Simulation summary

[r2SCAN-L] GeSi9Sn2 (P3m1, no. 156), [0001] axis strained uniaxially by +1.2%: volume = 22.6 Å3/atom
[HSE06] InNaSe3Zr (P2_1/m, no. 11): volume = 26.0 Å3/atom
[optB88-vdW] C5H3ClN2O2 (P1, no. 1), at 2 GPa: volume = 10.0 Å3/atom; vs expt.: C5H3ClN2O2 (P1) at ambient pressure: volume 11.50 Å³/atom (100 K, diffraction)
[rev-vdW-DF2] SnSSe (Pmn21): volume = 25.2 Å3/atom
[PET-OMat-S (machine-learned potential)] zinc-blende aluminum phosphide (F-43m, no. 216): volume = 20.9 Å3/atom
[PET-MAD-S 1.6 (machine-learned potential)] AgF6HfRb (P312, no. 149): volume = 20.1 Å3/atom
[r²SCAN] AsGa6N2Sb3 (P1, no. 1): volume = 20.9 Å3/atom
[r2SCAN+SOC] Ag4BiSn (P4/mmm, no. 123): volume = 21.0 Å3/atom
[PBEsol] wurtzite-stannite CdCu2Se4Si, [100] axis strained uniaxially by +2%: volume = 22.0 Å3/atom
[PBEsol] AlCu2Zr (P6_3/mmc, no. 194): volume = 15.0 Å3/atom
[HSE06] L12 Ir3Nb: volume = 14.6 Å3/atom; vs expt.: volume 14.72 Å³/atom (diffraction)
[r2SCAN+D3(BJ)] InAl2SeS2 (C2/m): volume = 24.7 Å3/atom